Ga2AsSb (P3m1), +3% biaxial (0001) strain at constant perpendicular cell length | PBE+D3(BJ) | E_strain 18.55 meV/atom | mean in-plane stress σ∥ (positive = tensile) 3.699 GPa
Cu6SnSi (Pmm2) | DFT (r2SCAN) | N(E) within ~0.2 eV of EF 0.232 states/eV per atom
PtZrS4 (P2/m), +3% [010] uniaxial strain | DFT-LDA | electron band mass 0.45 m₀
GaScO3 (Cm) | DFT (r2SCAN) (remark: without LO-TO splitting) | highest phonon wavenumber at q = 0 (without LO–TO splitting) 757 cm-1
high cristobalite (SiO2) | HSE06@PBE | theoretical direct gap Eg,dir 7.149 eV [experiment: SiO2 (P42/mnm): optical gap = 8.75 eV (single crystal, 290 K, optical absorption threshold)]
Li3SbS4 (P-43m) | DFT (PBE) | E_f -0.79 eV atom⁻¹
KNbO3 (Amm2) | DFT (PBEsol) | theoretical direct gap Eg,dir 2.752 eV
Al2GaIn3Sb6 (Cm), +0.8% isotropic strain within the (100) plane | DFT (PBEsol) | E_strain 1.143 meV/atom | mean in-plane stress σ∥ (positive = tensile) 0.730 GPa
WSSe, 2D sheet, both in-plane lattice constants changed by -2% | Stillinger-Weber (force field) | E_strain 11.79 meV/atom | avg. in-plane σ2D (tension > 0) -3.304 N/m
Ge3Hf3N8 (P-6), -1% isotropic strain within the (0001) plane | DFT (r2SCAN) | hole effective mass (harmonic mean over directions) 1.432 m₀ | E_strain 2.722 meV/atom | mean in-plane stress σ∥ (positive = tensile) -2.776 GPa
FeMgCaH6 (F-43m) | DFT (r2SCAN) | cell volume per atom 8.3 Å³ per atom
Fe5Pd2PtNi2 (P4mm) | PET-OMat-S (machine-learned potential) | bulk elastic modulus 148 GPa
Pd3Pt4CoSi8 (Pm) | PET-OMat-S (machine-learned potential) (remark: without LO-TO splitting) | highest phonon wavenumber at q = 0 (without LO–TO splitting) 404 cm-1
Pt3Fe5 (Im-3m), using the Fe5Co3 cell parameters | DFT (PBEsol) | net magnetization 1.80 μ_B/atom
NbTa2CN2 (Pm), +3% isotropic strain within the (100) plane | DFT (PBE) | cell volume per atom 12.3 Å³ per atom
Zn3Mg4O7 (C2/m), ordered C2/m structure with 52% unlike-atom pairs | MACE-MPA-0 (machine-learned potential) | bulk elastic modulus 161 GPa